| Crystal | Symmetry | System | Method | Mean atomic volume [Å³ per atom] | experiment |
|---|---|---|---|---|---|
| Cs2TeCl4Br2 | I4/mmm | - | HISS | 35.1 | - |
| Cd6SeTe5 | P-4m2 | - | WC | 33.3 | - |
| 3R-ZrCl2 | R3m | - | HSE06+D3 | 21.6 | volume 21.33 Å³/atom (diffraction) |
| K2Na2TiTe4 | C222 | +2% biaxial strain in the (100) plane | HSE06 | 43.3 | - |
| AgInSnS4 | I-4 | - | r2SCAN | 25.5 | - |
| LuSc3N4 | P-43m | - | r2SCAN+rVV10 | 15.0 | - |
| C40 TaGe2 | P6422 | - | HSE06 | 16.0 | volume 15.79 Å³/atom (diffraction) |
| PbSnSeTe | R3m | - | PET-OMAD-S (machine-learned potential) | 29.7 | - |